{"compound": "Ag₃Co₃Sb₂", "space_group": "P4mm", "method": "PW91", "net magnetic moment [μB/atom]": 0.43}
{"compound": "PbF₄", "space_group": "I4/mmm", "system": "under 2 GPa", "method": "PBE+D3(BJ)", "volume [Å³/atom]": 14.4, "expt.": "PbF4 (I4/mmm) at ambient pressure: volume = 14.48 Å³/atom (diffraction)"}
{"compound": "Fe3Si", "space_group": "Fm-3m", "method": "GGA-PBEsol", "density of states within about 0.2 eV of the Fermi level [states/eV per atom]": 0.796, "mean Fermi velocity [10⁵ m/s]": 2.440, "spin polarisation near the Fermi level [%]": -5.09, "largest spin moment on one atom [μB]": 2.526, "expt.": "ordered moment = 1.2 μB (for Fe)"}
{"compound": "MoSi2-type AlAu₂", "space_group": "I4/mmm", "system": "under 4 GPa", "method": "SevenNet-0 (machine-learned potential)", "remark": "without LO-TO splitting", "highest zone-center phonon frequency [cm-1]": 191}
{"compound": "CsCl-type ThSb", "method": "GGA-PBEsol", "volume [Å³/atom]": 27.7, "expt.": "ThSb (Fm-3m): volume = 31.52 Å³/atom (diffraction)"}
{"compound": "ZrPbO₃", "space_group": "P4mm", "method": "LDA", "calculated band gap [eV]": 2.06}
{"compound": "PbNb2S6", "system": "sheet", "method": "GGA-PBEsol", "work function [eV]": 5.92}
{"compound": "Hg₃Cd₃S₅Se", "space_group": "Cm", "method": "LDA", "formation energy [eV/atom]": -0.45}